First-principles data

Within DFT (r2SCAN), CaZr4N5 (space group I4/m) is found to have a G-modulus of 163 GPa and a modulus of elasticity of 396 GPa.
Pt5Ag6 (space group C2/m) was studied in DFT (r2SCAN), where its ΔHf equals -0.03 eV atom⁻¹.
Within DFT (r2SCAN), the copper silicide Cu₃Si₂ (space group R-3m) is found to have a ΔHf of 0.12 eV atom⁻¹.
Within r2SCAN+rVV10, the mercury cadmium zirconium selenide Hg₃Cd₈ZrSe₁₂ (space group P1) (remark: the magnetic order is undecided) is found to have a highest magnetic moment on any atom of 0.59 μ_B, a μ_0M_s of 0.02 T, a spin polarization ratio at the Fermi energy (absolute value) of 68 % and an energy gain of the FM state over the most stable alternative spin configuration of 0.0 meV per magnetic atom.
Within r2SCAN, harmonic, the copper tantalum oxide Cu₃Ta₇O₁₉ (space group P6₃/m) is found to have a lowest zone-centre optical mode frequency calculated with r2SCAN (negative if imaginary) of 13 cm^-1, a r2SCAN frequency of the highest-lying Γ phonon before the LO-TO correction of 997 cm^-1, a softest cell-doubling zone-boundary phonon in r2SCAN (imaginary frequencies given as negative) of 7 cm^-1, a r²SCAN minimum phonon frequency (negative if imaginary, otherwise set to 0) of -27 cm^-1 and a highest frequency in the r²SCAN phonon dispersion of 997 cm^-1.
Within DFT-PBEsol, the titanium germanide Ti₅Ge₄ (space group Pnma) (compare: mixture) is found to have a V0 (PBEsol) of 15.61 Å³/atom and an E_form at the PBEsol level of -0.766 eV atom⁻¹.
body-centered cubic Ba was studied in r2SCAN+rVV10, where its theoretical bandgap equals 0.00 eV. Experimentally, it has a band gap of 0 eV (bcc, a metal, no gap).
the gadolinium nickel phosphide Gd₂NiP₂ (space group P6₃/mmc) was studied in DFT (r2SCAN), where its bulk modulus equals 109 GPa.
Within DFT (r2SCAN), the silver bismuth selenide Ag₃BiSe₃ (space group R3c) is found to have an average volume per atom of 25.0 Å³/atom.
Within DFT (r2SCAN), the zirconium platinum carbide Zr₄Pt₂C (space group Fd-3m) is found to have a calculated density of 10.24 g/cm³, a cohesion energy of 6.97 eV atom⁻¹ and a density of states at the Fermi level of 0.662 per eV per atom.
the rubidium indium telluride RbInTe (space group Cmcm) was studied in r2SCAN+rVV10, where its calculated density equals 4.71 g/cm³, its formation energy with respect to competing phases equals 9 meV atom⁻¹ and its cohesion energy equals 2.82 eV atom⁻¹.
Within r2SCAN+U, the tetragonal MoNiSr₂O₆ (101) surface is found to have a ΔE_H* (anion site) of -0.72 eV.
The (010) facet of RbPdCd₃ intermetallic (space group Imma) was studied in DFT (r2SCAN), where its γ_surf equals 0.49 J/m2.
Within DFT (r2SCAN), the (11-1) facet of cesium titanium telluride Cs₃TiTe₃ (space group C2/m) (remark: on (11−1), next to Cs and Ti) is found to have a H₂ dissociated-state energy with the fragments next to each other (r2SCAN meta-GGA) of 0.26 eV.
SrAg2Au (space group I4/mmm) was studied in r2SCAN-L, where its average volume per atom equals 22.7 Å³/atom.
Within r2SCAN+rVV10, the (001) facet of Zr₂Pd intermetallic (space group I4/mcm) is found to have a γ_surf of 2.05 J/m2.
The Mg self-interstitial (Mgᵢ) in magnesium platinum boride Mg₂Pt₆B (space group P4/mmm) was studied in DFT (r2SCAN), where its change in the cell's net magnetic moment due to a single magnesium interstitial equals 0.00 μ_B.
the rubidium aluminum antimonide Rb₂Al₂Sb₃ (space group Pbca) was studied in r2SCAN+rVV10, where its calculated density equals 4.11 g/cm³, its formation energy with respect to competing phases equals 180 meV atom⁻¹ and its cohesion energy equals 2.78 eV atom⁻¹.
double perovskite MoErSr₂O₆ was studied in r2SCAN+rVV10, where its average volume per atom equals 13.6 Å³/atom.
the terbium nickel germanide TbNiGe₂ (space group Cmcm) was studied in DFT (r2SCAN), where its average volume per atom equals 17.6 Å³/atom. Measurements on TbNiGe2 (Cmcm) find a volume of 17.06 Å³/atom (diffraction).
P₄O₆ (space group P2₁/m) was studied in r2SCAN+rVV10, where its average volume per atom equals 14.9 Å³/atom. Measurements on it find a volume of 16.60 Å³/atom (diffraction).
the vanadium gold silicide V₆AuSi (space group Pm-3) was studied in r2SCAN+rVV10, where its G-modulus equals 105 GPa and its modulus of elasticity equals 269 GPa.
the C15 V₂Ta (110) surface (space group Fd-3m) was studied in DFT (LDA), where its γ_surf equals 3.14 J/m2.
the potassium silver hafnium telluride KAgHfTe₃ (space group P2₁/m) was studied in hybrid DFT (HSE06), where its theoretical bandgap equals 0.69 eV.